Zn6SSe3Te2 [P3m1] was studied in Stillinger-Weber (force field) (remark: without LO-TO splitting), where its highest-frequency Γ mode without LO–TO splitting equals 418 cm⁻¹.

Within PET-OMAD-S (machine-learned potential), trigonal ordered Ga0.5Al0.5Sb [P3m1, trigonal] (remark: without LO-TO splitting) is found to have a highest-frequency Γ mode without LO–TO splitting of 310 cm⁻¹.

rock-salt ytterbium telluride was studied in DFT (LDA) (remark: without LO-TO splitting), where its highest-frequency Γ mode without LO–TO splitting equals 133 cm⁻¹. As measured, it has a zone-centre TO phonon of 98 cm⁻¹ (IR).

Within PET-MAD-S 1.6 (machine-learned potential), aluminum antimonide (remark: without LO-TO splitting) is found to have a highest-frequency Γ mode without LO–TO splitting of 305 cm⁻¹. Measurements on it find a highest zone-centre phonon of 319 cm⁻¹ (infrared reststrahlen reflectivity).